First-principles data

Hg₂CdTe₂S (space group Imm2), temperature: 300 | Boltzmann equation in r2SCAN+rVV10 (remark: without scattering by electrons) | mean lattice thermal conductivity in r2SCAN with dispersion forces at 300 K 0.507 W/(m K) | lattice thermal conductivity in its worst direction at 300 K by the Boltzmann equation in r2SCAN 0.41 W/(m K) | ratio of the best direction's lattice thermal conductivity to the worst's at 300 K by the Boltzmann equation in r2SCAN 1.55
Heusler Ni₂HfAl (space group Fm3̄m) | r2SCAN | formation energy -0.64 eV/atom [experiment: formation enthalpy -232.8 kJ/mol (high-temperature direct synthesis calorimetry)]
MoNiP (space group P6̄2m) | r2SCAN, for the best-conducting or the mean polarisation (remark: above a zero of ε1 at 0.32 eV that is too damped to count) | energy of the lowest plasmon for the best-conducting or the mean polarisation 23.77 eV
LiVF₃ (space group R3c) | r2SCAN+U | shear modulus 32 GPa | Young's modulus 84 GPa
GeSb4S7 (space group P-3m1) | the Bethe-Salpeter equation for an X-ray absorption spectrum (on r2SCAN's bands) | cross-section at the first peak of the S K edge by the Bethe-Salpeter equation 0.46 Mb
tantalum(V) oxide (space group Pmmn) | r2SCAN with independent particles and HSE06's gap, at long wavelengths | long-wave birefringence by independent particles 0.252 | long-wave refractive index by independent particles 2.08 [experiment: Ta2O5 (phase not stated): refractive index 2.24 (single crystal, at 514.5 nm)]
FeCo₆ (space group R3̄) | r2SCAN | volume 10.9 Å³/atom
neodymia (space group Ia3̄) | r2SCANh | density 6.49 g/cm³ [experiment: density 6.515 g/cm³ (cubic)]
orthorhombic gallium iron oxide (space group Pna2₁), (010) face | r2SCAN+U | ionization potential 6.80 eV
sodium chlorostannate (space group Pnnm) | HSE06 | calculated least direct gap 4.42 eV | density 2.42 g/cm³
Cu2InAlSe2S2 (space group C2) | HSE06 | formation energy -0.75 eV/atom
ZrCu₄Ag (space group F4̄3m), (211) face | r2SCAN | surface energy 1.85 J/m2
Ag₂GeSe₂S (space group Cmc2₁) | strained cells' levels (r2SCAN, without spin-orbit coupling) | holes' deformation potential 3.1 eV
PbCuAsS3 (space group Pmn21) | r2SCAN | shear modulus 17 GPa | Young's modulus 43 GPa
MnTi₂S₆ (space group P3̄1m) | r2SCAN | volume 20.1 Å³/atom
Cu₂MgSiSeS₃ (space group Pmn2₁) | r2SCAN+rVV10 with independent particles and HSE06's gap | Abbe number 13.7 | spread of the onset of absorption between polarisations 0.18 eV | electronic permittivity by independent particles 5.97 | limiting solar efficiency of a film 500 nm thick 4.3 % | absorption coefficient at 589 nm 0.00 per μm
MnFe₄Ga (space group P3m1) | Meep, on r2SCAN | wire-grid extinction ratio at 193 nm 18.2 dB | wire-grid transmittance at 193 nm 26 %
tavorite lithium manganese hydroxyphosphate, temperature: 300, mass of: Li, mass: 1.0 | Boltzmann equation in r2SCAN, with Li's mass set to 1 (remark: without scattering by spins) | mean lattice thermal conductivity at 300 K by the Boltzmann equation in r2SCAN, with one element's mass changed 7.40 W/(m K) | lattice thermal conductivity in its best direction at 300 K by the Boltzmann equation in r2SCAN, with one element's mass changed 9.29 W/(m K) | lattice thermal conductivity in its worst direction at 300 K by the Boltzmann equation in r2SCAN, with one element's mass changed 5.98 W/(m K) | ratio of the best direction's lattice thermal conductivity to the worst's at 300 K by the Boltzmann equation in r2SCAN, with one element's mass changed 1.55 | mean lattice thermal conductivity with one isotope of each element at 300 K by the Boltzmann equation in r2SCAN, with one element's mass changed 7.41 W/(m K) | lattice thermal conductivity along a at 300 K by the Boltzmann equation in r2SCAN, with one element's mass changed 7.64 W/(m K)
BaAg₃Al₅ (space group Cmcm), (010) face | PBEsol | surface energy 1.01 J/m2
chalcopyrite ZnSiSb₂, (116) face | r2SCAN+rVV10 | surface energy 0.76 J/m2
V₂MoRu (space group Fm3̄m) | r2SCAN, from the Fermi surface | mean plasma frequency 3.91 eV
Cu₂CdSnTe₄ (space group I4̄2m) | r2SCAN+rVV10 | shear modulus 20 GPa | Young's modulus 54 GPa
Li₅Ni₂O₂F₅ (space group I4/mmm) | r2SCAN+U | free path beyond which half of the heat is carried at 300 K by the Boltzmann equation in r2SCAN+U 15.9 nm | share of the heat-carrying phonons' scattering that is by four-phonon collisions at 300 K by the Boltzmann equation in r2SCAN+U 16.0 %
Ta7Mo5 (space group Cmmm), (201) surface | r2SCAN | surface energy 2.82 J/m2